{"formula": "Sn₂Ge₄Te₇", "sg": "R-3m", "xc": "r2SCAN+rVV10", "bulk modulus [GPa]": 36}
{"formula": "RuB", "sg": "P-6m2", "experiment": "bulk modulus = 261 GPa (powder)", "xc": "r2SCAN", "bulk modulus [GPa]": 326}
{"formula": "Cs2P2S6", "sg": "Immm", "xc": "r2SCAN+rVV10", "bulk modulus [GPa]": 12}
{"formula": "Ag₂TeSeS₂", "sg": "Cc", "xc": "r2SCAN+rVV10", "bulk modulus [GPa]": 26}
{"formula": "Na2Co(SO4)2·4H2O", "sg": "P21/c", "xc": "r2SCAN+U", "bulk modulus [GPa]": 39}
{"formula": "magnesium cadmium selenide MgCdSe₂", "sg": "Pmc2₁", "xc": "r2SCAN+rVV10", "bulk modulus [GPa]": 52}
{"formula": "WMoTeSe2S", "sg": "P3m1", "xc": "r2SCAN+rVV10", "bulk modulus [GPa]": 51}
{"formula": "Rb2ZnO2", "sg": "P21/c", "xc": "r2SCAN", "bulk modulus [GPa]": 32}
{"formula": "huntite-type erbium ferroborate", "sg": "R32", "xc": "r2SCAN+U", "bulk modulus [GPa]": 184}
{"formula": "Ba-Pt-In compound BaPt₂In₅", "sg": "Immm", "xc": "r2SCAN", "bulk modulus [GPa]": 68}
{"formula": "yttrium indium oxide Y₃InO", "sg": "P4/nmm", "xc": "r2SCAN", "bulk modulus [GPa]": 75}
{"formula": "Ba3Al2Sn4", "sg": "C2/m", "xc": "r2SCAN", "bulk modulus [GPa]": 38}
{"formula": "Th-Tl compound Th₃Tl₅", "sg": "Cmcm", "xc": "r2SCAN", "bulk modulus [GPa]": 76}
{"formula": "thallous oxide", "sg": "R-3m", "xc": "r2SCAN+rVV10", "bulk modulus [GPa]": 29}
{"formula": "cubic Rb₂KGaF₆", "xc": "r2SCAN", "bulk modulus [GPa]": 43}
{"formula": "Y-Mg-Pt compound Y₃Mg₂Pt₃", "sg": "P6₃/mcm", "xc": "r2SCAN", "bulk modulus [GPa]": 80}
{"formula": "yttrium aluminum sulfide Y₉Al₅S₂₁", "sg": "R3", "xc": "r2SCAN", "bulk modulus [GPa]": 66}
{"formula": "TbHP₄O₁₂", "sg": "P2₁/c", "xc": "r2SCAN", "bulk modulus [GPa]": 37}
{"formula": "Mg-Pd-Ga compound Mg₃Pd₄Ga", "sg": "I4/mmm", "xc": "r2SCAN", "bulk modulus [GPa]": 116}
{"formula": "Y₂Si₉B₃₆C", "sg": "Cm", "xc": "r2SCAN", "bulk modulus [GPa]": 173}
{"formula": "Ti₂Pt₂GeSi", "sg": "Pm", "xc": "r2SCAN", "bulk modulus [GPa]": 173}
{"formula": "BaMn(PO₄)₂", "sg": "P-3", "xc": "r2SCAN+U", "bulk modulus [GPa]": 64}
{"formula": "tantalum aluminum carbide Ta₃AlC", "sg": "Cmcm", "xc": "r2SCAN", "bulk modulus [GPa]": 220}
{"formula": "yttrium gold silicide Y₂Au₃Si₂", "sg": "C2/m", "xc": "r2SCAN", "bulk modulus [GPa]": 115}
{"formula": "strontium nickel antimonide SrNi₄Sb₂", "sg": "R-3m", "xc": "r2SCAN", "bulk modulus [GPa]": 94}
{"formula": "Ni-Ir-Pd compound Ni₂IrPd", "sg": "P4/mmm", "xc": "r2SCAN", "bulk modulus [GPa]": 230}
{"formula": "Ba₆Bi₂SbAs", "sg": "P2₁/c", "xc": "r2SCAN+rVV10", "bulk modulus [GPa]": 25}
{"formula": "barium copper phosphide BaCu₂P₂", "sg": "I4/mmm", "xc": "r2SCAN", "bulk modulus [GPa]": 72}
{"formula": "Ta5Mn4Co", "sg": "P4/mmm", "xc": "r2SCAN", "bulk modulus [GPa]": 246}
{"formula": "Zr₆GeSb₂", "sg": "P-62m", "xc": "r2SCAN", "bulk modulus [GPa]": 122}
{"formula": "BaMg4Au2", "sg": "P42/mnm", "xc": "r2SCAN", "bulk modulus [GPa]": 50}
{"formula": "hafnium zinc nitride Hf₃Zn₃N", "sg": "Fd-3m", "xc": "r2SCAN", "bulk modulus [GPa]": 150}